With HSE06, we obtain for Ag2GeTe3 [#36] ((100) plane strained biaxially by -1.5%) a maximum distance from Te to its first-shell neighbors of 2.809 Å and an ε⊥ (normal to the (100) plane) of 1.508 %.
Calculations on Ag2Pb3 [#194] with PET-OMAD-S (machine-learned potential) yield a V/N of 26.2 Å³ per atom.
Calculations on Hf2Ti2N [#65] with optB86b-vdW (remark: doubtful: it includes the strain energy of another functional's geometry) yield a ΔEf of -0.81 eV/atom.
Calculations on chalcopyrite MgSiN2 ((001) plane strained biaxially by -1.2%) with PET-OMAD-S (machine-learned potential) yield a strain energy per atom of 1.610 meV per atom and a mean biaxial stress (tension positive) of -1.968 GPa.
Calculations on Zr3Ni4Ge4 [Immm] (+1.5% shear strain between [100] and [010]) with SCAN+rVV10 yield a density of electronic states g(E) within roughly 0.4 eV on either side of the Fermi level of 0.402 states/eV per atom.
Calculations on ordered Y2Se0.5Te2.5 [#12] with r²SCAN yield a Debye temperature ΘD from the average sound velocity of 200.1 K.
Calculations on Sr2MnReO6 [#225] with PBEsol (remark: doubtful) yield a ΔEf of -2.29 eV/atom.
With r²SCAN, we obtain for Ru5CoNi2 [#139] (at 8 GPa) an a-axis length of 5.187 Å, a cell parameter along the c axis of 7.281 Å, a mass density of 11.56 g/cc, a mean distance to the closest neighbouring atom of 2.584 Å, a d_min(Ni–first shell) of 2.584 Å and a maximum distance from Ni to its first-shell neighbors of 2.593 Å.
Calculations on Sc4AuCu2Zn [#166] with LDA yield a density of electronic states g(E) within roughly 0.2 eV on either side of the Fermi level of 0.774 states/eV per atom.
With PBEsol+D3, we obtain for C4H15B11Br6Pb [P-1] an electron effective mass m* of 1.07 m_e.
With r²SCAN, we obtain for wurtzite ZnSe a V/N of 22.8 Å³ per atom. As measured, it has a volume of 22.39 Å³/atom (diffraction).
With PBEsol, we obtain for Mn4NiIn5 [#123] a magnetic moment of 1.14 μB/atom.
Calculations on HfPtO4 [I41md] with MS-PBEl (remark: doubtful: it includes the strain energy of another functional's geometry) yield a ΔEf of -1.88 eV/atom.
With r2SCAN+SOC, we obtain for Ta5Al [#12] a density of electronic states g(E) within roughly 0.2 eV on either side of the Fermi level of 0.775 states/eV per atom.
With CHGNet 0.3.0+D3(BJ) (machine-learned potential), we obtain for dimorphite (As4S3) [#62] (remark: doubtful: it relaxed to a cell whose proportions differ from the given one's by over 8%) a V/N of 21.2 Å³ per atom. Experimentally, As4S3 (Pnma) has a volume of 26.08 Å³/atom (diffraction).
Calculations on VMoWReSe8 [Pmm2] with HSEsol+SOC yield a calculated band gap of 0.00 eV.